Computed values

compound  space group  case  functional  remark  result  experiment
ordered Si0.5Ge0.5  P-3m1  +0.8% biaxial strain parallel to (11-20)  PBE  -  lowest optical phonon at the zone centre (negative if imaginary) 76.94 cm⁻¹  -
GeBi2Sb2Te7  P3m1  -  rVV10  -  volume 33.9 Å³ per atom  -
InGaPAs  P3m1  -2.4% biaxial strain in the (0001) plane, other dimensions held  r²SCAN  -  energy relative to the unstrained cell 15.14 meV/atom; mean in-plane stress, positive in tension -4.331 GPa  -
Mn2SrBaO6  P-6m2  non-spin-polarized  PBE  -  computed band gap 0.00 eV  -
ordered Ga0.4Al0.6As  R3m  -4.5% (10-10) biaxial strain, out-of-plane dimension fixed  PBE  -  mean electron mass 0.33 electron masses  -
LuYO3  P3m1  -  AM05  -  elastic constant C13 100.9 GPa; elastic constant C33 186.3 GPa; elastic constant C44 87.32 GPa; Poisson's ratio (Hill average) 0.363; longitudinal speed of sound in a polycrystal 5.139 km/s; transverse speed of sound in a polycrystal 2.385 km/s  -
VTaNb2N4  P3m1  -  PET-MAD-S 1.6 (machine-learned potential)  -  elastic constant C44 212.1 GPa; Poisson's ratio (Hill average) 0.192; longitudinal speed of sound in a polycrystal 7.772 km/s; transverse speed of sound in a polycrystal 4.801 km/s; elastic Debye temperature 723.8 K  -
α-Si3N4  P31c  under +4.5% shear between [1-100] and [0001]  HSE06@PBE  -  computed band gap 5.98 eV  unstrained Si3N4 (P31c): optical gap = 5.6 eV (powder, diffuse reflectance edge)
Ge4SSe7  C2  -  SevenNet-l3i5 (machine-learned potential)  -  volume 29.0 Å³ per atom  -
CdHgS2  Cm  +1% uniaxial strain along [100]  r²SCAN  -  mean electron mass 0.08 electron masses  -
OsSb2  Pnnm  -  PBEsol  without LO-TO splitting  top optical phonon 234 cm⁻¹  -
PtPb  P63/mmc  -  r²SCAN  -  density 14.91 g/cm³; mean distance to the nearest neighbour 2.808 Å; lattice constant a 4.327 Å; lattice constant c 5.524 Å; mean distance from the Pb site to its 6 nearest neighbours 2.855 Å  a = 4.26 Å (NiAs type)
ZrWC  P3m1  -0.75% biaxial strain in the (11-20) plane  PBE  -  density of states within about 0.2 eV of the Fermi level 0.538 states/eV per atom; mean Fermi velocity 2.123 10⁵ m/s; energy relative to the unstrained cell 2.387 meV/atom; mean in-plane stress, positive in tension -3.213 GPa  -
B2 AgMg  -  -  PBEsol  -  density of states within about 0.2 eV of the Fermi level 0.288 states/eV per atom; mean Fermi velocity 12.60 10⁵ m/s  -
SnTi2Ba3O9  Cmmm  2.5 GPa  r²SCAN  doubtful  hole mass (harmonic mean over directions) 1.227 m_e  -
Hg2ZnSTe2  P3m1  -  Stillinger-Weber (force field)  -  bulk modulus 51 GPa  -